Computed values

| formula | space group | case | method | remark | result | expt. |
|---|---|---|---|---|---|---|
| IrNiSi₂ | - | (010)-oriented film, about 12 Å thick, orientation given in the ordered crystal's axes, with cobalt in place of the outermost iridium | GGA-PBE | - | average distance from each atom to its closest neighbor 2.299 Å; vertical distance between the top and bottom atoms 10.38 Å; distance from a substituted site to the nearest host atom in the film 2.237 Å | - |
| Ru4Co2CuNiAl4 | C2/m | - | SevenNet-l3i5 (machine-learned potential) | - | vt (polycrystal) 2.792 km/s; Debye temperature ΘD from the average sound velocity 400.7 K | - |
| ZrTaC₂ | R3̄m | (112̄0) surface plane, slab thickness = 9.6 Å | GGA-PBEsol | - | surface energy γ 3.58 J m-2 | - |
| BiSbSe₃ | R3m | - | PBEsol+D3(BJ) | - | min. optical phonon freq. at Γ (imag. as negative) 56.10 cm-1 | - |
| FeRu | P4/mmm | (110) surface, 9.1 Å film | RPBE | doubtful | average DOS within approximately ±0.2 eV of the Fermi level 1.749 states/eV per atom | - |
| Al₃PAs₂ | I4̄m2 | (100) surface plane, slab thickness = 7.9 Å | RPBE | doubtful: it includes the strain energy of another functional's geometry | surface energy γ 0.70 J m-2 | - |
| CsAuO | Cmcm | - | r²SCAN | - | V/N 30.8 Å³ per atom | CsAuO (I4/mmm): volume = 26.54 Å³/atom (diffraction) |
| β-gold monoselenide | C2/m | (010) surface plane, slab thickness = 5.6 Å | GGA-PBEsol | - | average DOS within approximately ±0.2 eV of the Fermi level 0.442 states/eV per atom | - |